Calculated properties

formula; space group; case; functional; result; experimental value
α-cristobalite-like CO2; P41212, no. 92; -; PET-MAD-S 1.6 (machine-learned potential); mean atomic volume 7 A^3/atom; CO2 (Pa-3): volume 14.82 Å³/atom (150 K, diffraction)
MgLaAuAl(110) slab; F-43m, no. 216; 12.7 Å film; revPBE; near-Fermi-level density of states (DOS, window half-width ≈ 0.2 eV) 0.577 states/eV per atom; -